Computed values

A neutral Ga-on-Sc antisite in MgScGa (space group P63/mmc) (36-atom cell, from the pure elements) was studied in PET-OMat-S (machine-learned potential), where its defect formation energy equals 1.43 eV.

Within rVV10, F2O6P2Ti (space group P-3, trigonal) is found to have a K_0 of 30 GPa.

Within r2SCAN, Ni substituting for Cd in chalcopyrite CdSnP2 (space group I-42d) (25% Ni) is found to have an a of 5.801 Å, a lattice constant c of 11.45 Å, a ⟨d⟩ from the doped site to its 4 NNs of 2.215 Å and a relative change in volume per atom of -5.651 %.

Within r2SCAN, Al(Si) (next to 3 Hf, 1 Si and 5 Ti) in Hf2Si4Ti3 (space group P21/c, monoclinic) (x_Al = 12.5%) is found to have an a of 6.797 Å, a cell length b of 6.826 Å, a lattice constant c of 6.627 Å, a ⟨d⟩ from the doped site to its 9 NNs of 2.687 Å and a relative change in volume per atom of 1.448 %.

N2OTaY (space group Pmc21, orthorhombic) was studied in HSE06, where its computed E_g (direct) equals 3.802 eV and its m_h* (harmonic average over directions) equals 0.863 m_e. As measured, N2OTaY (alloy, Pnma) has a band gap of 2.1 eV (diffuse reflectance).

The (001) surface of YGaF6 (space group Fm-3m) (12.2 Å film) was studied in HSE06, where its CBM depth below vacuum equals 2.81 eV.

Within PBEsol, neutral Sb(Ga) (site 3 of 5) in ordered Ga0.625Al0.375Sb (space group Cm, monoclinic) (supercell size: 48 atoms, reference: pure elements) is found to have a defect formation energy of 1.72 eV.

B4Co3Fe (space group Cmc21, orthorhombic) was studied in r2SCAN, where its net magnetic moment μ equals 0.13 Bohr magnetons per atom.